DFT results

## VNiPt [#63]
r2SCAN results
largest atomic moment: 1.00 μB
magnetisation: 0.41 T
size of the spin polarisation at Fermi level: 41 %
lead of parallel spins over the best other order: 11 meV per magnetic atom

## 3R-TaS2 [R3m]
r²SCAN+rVV10 results
remark: the magnetic order is undecided
largest atomic moment: 0.31 μB
magnetisation: 0.13 T
size of the spin polarisation at Fermi level: 55 %
lead of parallel spins over the best other order: 0.0 meV per magnetic atom

## Co3Sn4 [#12]
r2SCAN results
largest atomic moment: 1.56 μB
magnetisation: 0.00 T
size of the spin polarisation at Fermi level: 0.00 %
lead of parallel spins over the best other order: -16 meV per magnetic atom

## Mn5O8 [Pmn21]
r²SCAN+U results
largest atomic moment: 4.06 μB
magnetisation: 0.76 T
lead of parallel spins over the best other order: -7 meV per magnetic atom
experiment: Mn5O8 (C2/m): ordered moment = 3.8 μB (for Mn, 9 K, neutron powder diffraction)

## Ca2La4CoGe5 [P21/m]
r2SCAN results
largest atomic moment: 1.54 μB
magnetisation: 0.00 T
size of the spin polarisation at Fermi level: 0.00 %
lead of parallel spins over the best other order: -5 meV per magnetic atom

## manganese(II) nitrate (Mn(NO3)2) [#205]
r²SCAN+rVV10 results
largest atomic moment: 4.27 μB
magnetisation: 0.00 T
lead of parallel spins over the best other order: -2 meV per magnetic atom

## CoSn2Ge [#64]
r2SCAN results
largest atomic moment: 0.91 μB
magnetisation: 0.00 T
size of the spin polarisation at Fermi level: 0.00 %
lead of parallel spins over the best other order: -23 meV per magnetic atom

## SmFeC2 [Amm2]
r2SCAN results
remark: 4f moments left out
largest atomic moment: 1.89 μB
magnetisation: 0.00 T
size of the spin polarisation at Fermi level: 0.00 %
lead of parallel spins over the best other order: -78 meV per magnetic atom

## MgV3O6 [P1]
r²SCAN+U+rVV10 results
largest atomic moment: 1.46 μB
magnetisation: 0.00 T
lead of parallel spins over the best other order: -14 meV per magnetic atom

## UReB4 [P2/m]
r2SCAN results
largest atomic moment: 1.62 μB
magnetisation: 0.00 T
size of the spin polarisation at Fermi level: 0.00 %
lead of parallel spins over the best other order: -29 meV per magnetic atom

## YHfAg6 [#99]
r2SCAN results
remark: the magnetic order is undecided
largest atomic moment: 0.22 μB
magnetisation: 0.00 T
size of the spin polarisation at Fermi level: 0.00 %
lead of parallel spins over the best other order: 0.0 meV per magnetic atom

## Pd2IrO6 [#136]
PBEsol results
remark: the magnetic order is undecided
largest atomic moment: 0.24 μB
magnetisation: 0.00 T
size of the spin polarisation at Fermi level: 0.00 %
lead of parallel spins over the best other order: -2 meV per magnetic atom